{"formula": "MnAs", "sg": "P6₃/mmc, hexagonal", "case": "fixed MnSb cell", "experimental value": "unstrained MnAs (hexagonal NiAs-type, P63/mmc): saturation moment per atom = 1.7 μB (single crystal, 0 K, magnetization)", "xc": "GGA-PBEsol", "net spin moment [μ_B/atom]": 1.8}
{"formula": "Ag₂Nb₈O₂₁", "sg": "C2/m, monoclinic", "xc": "r²SCAN", "ρ [g cm⁻³]": 6.112, "average distance from each atom to its closest neighbor [Å]": 1.969, "lattice parameter a [Å]": 10.60, "lattice parameter b [Å]": 6.508, "c-axis lattice parameter [Å]": 10.35, "β (conventional cell) [degrees]": 100.0}